Computed values

Task: estimate the DFT-r2SCAN result for θ-TaN.
Answer: formation energy -1.33 eV per atom
When TaN (phase not stated) is measured, the formation enthalpy is -252.3 kJ/mol (298 K).

Q: What does DFT-PBE give for a nanosheet of VSnS4 (ΔL/L0 = +2% along the in-plane direction orthogonal to a shortest lattice vector, other dimensions clamped)?
A: The density of states N(E) averaged over approximately EF ± 0.2 eV is 0.429 states/eV per atom, the DOS spin polarization near EF is 61.28 % and the maximum spin magnetic moment on a single atom is 0.726 Bohr magnetons.

Q: What does DFT-PBEsol give for V3B4 (space group Immm, no. 71) ((001)-plane biaxial strain: +0.8%)?
A: The lattice parameter a is 2.989 Å, the b-axis length is 3.039 Å, the c lattice constant is 13.11 Å, the D_calc is 5.469 g/cm3, the mean nearest-neighbour distance is 1.953 Å and the minimum first-shell distance around B is 1.724 Å.
Experiment gives V3B4 (Immm) a = 2.986, b = 3.03, c = 13.18 Å (diffraction, on the paper's own axes). Experiment gives unstrained V3B4 (Immm) a density of 5.427 g/cm³ (X-ray density).

Q: What does revTPSS give for W4S3Se5 (space group P3m1, no. 156) ((0001)-plane biaxial strain: +2%)?
A: The mh* (harmonic average over directions) is 0.712 m_e.